Computed values

Crystal; Symmetry; Case; Theory; Calculated lowest direct band-gap energy E_dir [eV]; lab value
Sc₂InHf₂N₅; R-3m, rhombohedral; uniaxial strain ∥ [11-20]: +2%, transverse dimensions constant; PBE; 0.939; -
BiBr3; P-31m; -; HSE06@PBE; 3.322; -
HfSnO₄; P4/mmm, tetragonal; -; PBE; 0.629; -
SrTiO₃; Pm-3m, cubic; keeping the SrZrO₃ lattice; PBEsol; 1.907; unstrained SrTiO3 (cubic perovskite, Pm-3m): smallest direct gap 3.77 eV (single crystal, 300 K, spectroscopic ellipsometry)
In₃GaP₄; P-43m, cubic; under uniaxial strain of -3% in the [110] direction; PBE0@PBE; 1.842; In0.75Ga0.25P (P63mc): band gap 1.6 eV (nanostructure, 10 K, photoluminescence assigned to band-to-band emission)
zinc-blende CdSe; -; -; HSE06@PBE; 1.457; band gap 1.7 eV (zincblende, 300 K)
ScInN₂; Cm, monoclinic; -; PBEsol; 1.410; -
rutile NiF₂; -; -; PBE; 1.393; band gap 9.0 eV